DFT results

formula & space group & system & expt. & functional & result \\
\hline
ScBN2 & P3m1 & - & - & GW (G₀W₀@PBE) & calculated Eg 2.93 eV \\
manganese thiophosphate & C2/m & - & ordered moment = 4.43 μB (monoclinic layered, antiferromagnetic, for Mn, neutron powder diffraction) & optB88-vdW & maximum site-projected spin moment 4.234 μB \\
mixed-valence perovskite CsAuCl3 & - & - & - & HSE06@PBE & calculated direct band gap 1.399 eV \\
Cu2SiO4 & I4_1/amd & uniaxially strained by +0.75% along [001] & - & PBEsol & V/N 10.6 Å³ per atom \\